DFT results

- NiIn2 in P4/mmm: BEEF-vdW formation energy from the elements 0.0 eV per atom
- Pt2Al in Cmc21, on the lattice of Ni2Al: DFT-r2SCAN electronic density of states near the Fermi level (within about 0.2 eV) 0.370 states/eV per atom
- CaIrO3-type MgGeO3: DFT (LDA) calculated band gap 3.0 eV; vs observed: MgGeO3 (Pbca): optical gap 5.68 eV (polycrystal, 295 K, diffuse reflectance)
- ZnCdSSe in Cm: DFT-PBEsol formation energy from the elements -0.7 eV per atom
- Pb2SnSTe2 in P-3m1: PET-OMat-S (machine-learned potential) elastic stiffness coefficient c44 35.63 GPa, ν (Hill average) 0.285, vL (polycrystal) 3.118 km/s, polycrystalline shear wave velocity 1.709 km/s, Debye temperature ΘD from the average sound velocity 179.3 K
- Ta2N in P63/mmc: TM calculated band gap 0.0 eV; vs observed: Ta2N (phase not stated): band gap 0 eV (metallic, no gap)
- ordered Ga0.625Al0.375P in R3m: DFT-HSE06 calculated band gap 2.1 eV
- Sn5S2Se2Te in R3m, -1.2% biaxial strain parallel to (10-10): HSE03 (remark: doubtful: the cell's symmetry or starting geometry may have kept it from a lower structure) strain energy 4.412 meV atom⁻¹, ⟨σ∥⟩ (tension positive) -0.080 GPa